Q: What does r²SCAN+D3(BJ) give for RhTeCl [C2/m, No. 12]?
A: The volume is 23 Å³/atom.

Q: What does DFT (PBEsol) give for SnGeSe2 [C2, No. 5]?
A: The volume is 24 Å³/atom.

Task: estimate the SevenNet-0 (machine-learned potential) result for MgB4 [Pnma, No. 62] ((100) plane strained biaxially by +1.2%).
Answer: volume 9 Å³/atom
When unstrained MgB4 (Pnma) is measured, the volume is 9.04 Å³/atom (diffraction).

Task: estimate the PET-OMat-S (machine-learned potential) result for Cs2VF2I4 [I4/mmm, No. 139].
Answer: volume 43 Å³/atom

Q: What does DFT (PBEsol) give for Hf3Zr3GeSi2 [P-62m, No. 189] ((11-20) plane strained biaxially by +1.5%)?
A: The volume is 19 Å³/atom.

Q: What does r2SCAN meta-GGA give for NbMnPd6 [P4/mmm, No. 123] (under 10 GPa)?
A: The volume is 14 Å³/atom.

Task: estimate the DFT (PBEsol) result for NbV2Sn6 [C222, No. 21].
Answer: volume 19 Å³/atom

Task: estimate the SevenNet-l3i5+D3(BJ) (machine-learned potential) result for C8H20AsLiO4 [C2/c] (at 9 GPa) (remark: doubtful: it relaxed to a cell whose proportions differ from the given one's by over 8%).
Answer: volume 6 Å³/atom

Q: What does OFR2 give for LiMoPO [Pmma, No. 51] ((100) plane strained biaxially by +1.2%)?
A: The volume is 14 Å³/atom.

Task: estimate the r2SCAN meta-GGA result for SbSO [I4/mmm, No. 139] (under 6 GPa).
Answer: volume 16 Å³/atom

Q: What does r²SCAN-L give for MgScPt2Ga2 [P-3m1, No. 164]?
A: The volume is 17 Å³/atom.

Task: estimate the DFT (PBEsol) result for SrZnGe2O6 [R-3, No. 148].
Answer: volume 13 Å³/atom